First-principles data

Ba2SrTi2O7 (No. 107) | r2SCAN+rVV10 | formation energy: -3.42 eV per atom
Ti7Al3C9 (No. 194), no spin | r2SCAN meta-GGA | volume: 10.4 Å³ per atom
Fe13Ge2 (C2/m), (001) surface | r2SCAN meta-GGA | surface energy: 2.16 J/m²
Mg2MnWO6 (No. 2) | r2SCAN meta-GGA | bulk modulus: 141 GPa
ScHf3 (P63/mmc) | r2SCAN meta-GGA | formation energy: 0.01 eV per atom
Zn2TeS (I-42d) | r2SCAN meta-GGA | formation energy: -0.74 eV per atom
Li2HfO3 (No. 15) | HSE06 hybrid DFT | theoretical band gap: 6.02 eV
ErCoGa (No. 62) | r2SCAN meta-GGA | volume: 17.5 Å³ per atom [lab value: volume 17.64 Å³/atom (diffraction)]